First-principles data

- intermetallic Ta$_{8}$CuAuGa$_{2}$ [P422], 1:1 superlattice: MACE-MPA-0 (machine-learned potential) cell volume per atom 17 Å^3/atom
- PbSnCa$_{2}$AsP [P4mm], 1:1 superlattice: PET-OMAD-S (machine-learned potential) cell volume per atom 27 Å^3/atom
- LiLaCu$_{2}$P$_{2}$ (lithium lanthanum copper phosphide) [P$\bar{3}$m1]: AM05 cell volume per atom 16 Å^3/atom
- intermetallic Cu$_{3}$In [Pm$\bar{3}$m]: SG4 cell volume per atom 14 Å^3/atom
- intermetallic Fe$_{3}$CoAl$_{4}$ [P4/mmm]: SevenNet-l3i5 (machine-learned potential) cell volume per atom 12 Å^3/atom
- intermetallic Ag$_{4}$PtAu [P$\bar{3}$m1], 1:1 superlattice: LDA cell volume per atom 16 Å^3/atom
- hexagonal lutetium oxide: r2SCAN cell volume per atom 13 Å^3/atom; vs measured: Lu2O3 (I213): volume = 13.94 Å³/atom (diffraction)
- intermetallic Mg$_{2}$La$_{3}$Ga [Cmmm]: SevenNet-l3i5 (machine-learned potential) cell volume per atom 30 Å^3/atom
- intermetallic Ta$_{5}$VPdAu [Pmm2], 3:3 superlattice: PBEsol cell volume per atom 17 Å^3/atom
- inverse Heusler GaCoFe$_{2}$: r2SCAN cell volume per atom 12 Å^3/atom; vs measured: GaCoFe2 (Fm-3m): volume = 11.99 Å³/atom (diffraction)
- AgLi$_{3}$H$_{4}$Se$_{4}$ [P2]: r2SCAN cell volume per atom 19 Å^3/atom
- D023 TiAl3 [I4/mmm]: r²SCAN+rVV10 cell volume per atom 15 Å^3/atom
- B4SbAsP2 [Pm], 1 + 1 superlattice: GFN1-xTB (tight binding) cell volume per atom 13 Å^3/atom
- ordered PbSe$_{0.5}$S$_{0.5}$ [R$\bar{3}$m], 1:1 superlattice: r2SCAN cell volume per atom 28 Å^3/atom
- VNiSi (vanadium nickel silicide) [P6$_{3}$/mmc]: r2SCAN cell volume per atom 12 Å^3/atom
- inverse perovskite SnSr$_{3}$O: MACE-MPA-0 (machine-learned potential) cell volume per atom 27 Å^3/atom
- Ta2Te2Se3S3 [C2], 2 + 2 superlattice: HSE06 cell volume per atom 23 Å^3/atom
- ordered CdS0.25Se0.25Te0.5 [I-4]: Stillinger-Weber (force field) cell volume per atom 30 Å^3/atom
- intermetallic RhAuCd$_{2}$In$_{2}$ [P4mm], 1:1 superlattice: r²SCAN-L cell volume per atom 23 Å^3/atom
- ordered NdCd$_{0.5}$Hg$_{0.5}$ [P4/mmm], 1:1 superlattice: LDA+U (remark: doubtful: the run may have ended in a false, metastable or unconverged electronic or spin state) cell volume per atom 28 Å^3/atom
- CdZn$_{2}$Sb$_{2}$ (cadmium zinc antimonide) [P$\bar{3}$m1]: r2SCAN cell volume per atom 24 Å^3/atom
- intermetallic LaYRh$_{2}$In$_{4}$ [Amm2], 1:1 superlattice: r2SCAN cell volume per atom 22 Å^3/atom
- intermetallic VPdPt [Pmmm], 1:1 superlattice: HSE06 cell volume per atom 14 Å^3/atom
- ScNbC$_{2}$ (scandium niobium carbide) [P6$_{3}$/mmc]: r2SCAN cell volume per atom 12 Å^3/atom
- MgTaPt2 [P4/mmm]: r2SCAN cell volume per atom 16 Å^3/atom
- ordered Hg$_{0.5}$Cd$_{0.5}$Se [I$\bar{4}$2d]: HSE06 cell volume per atom 29 Å^3/atom
- BaSbO$_{3}$ [C2/m]: SevenNet-0 (machine-learned potential) cell volume per atom 16 Å^3/atom
- CuSF [C2/m]: HSE06+D3(BJ) (remark: doubtful: it relaxed to a cell whose proportions differ from the given one's by over 8%) cell volume per atom 13 Å^3/atom
- W$_{2}$C$_{3}$ (tungsten carbide) [Cmcm]: HSE06 cell volume per atom 9 Å^3/atom
- PdGa [Pm-3m]: HSE06 cell volume per atom 15 Å^3/atom; vs measured: PdGa (P213): volume = 14.68 Å³/atom (295 K, diffraction)
- intermetallic MoFePt$_{2}$ [P4/mmm]: PET-OMat-S (machine-learned potential) cell volume per atom 15 Å^3/atom
- ordered Cr$_{2}$As$_{0.5}$P$_{0.5}$ [P4/nmm], 2:2 superlattice: PET-OMat-S (machine-learned potential) (remark: not the ground state) cell volume per atom 15 Å^3/atom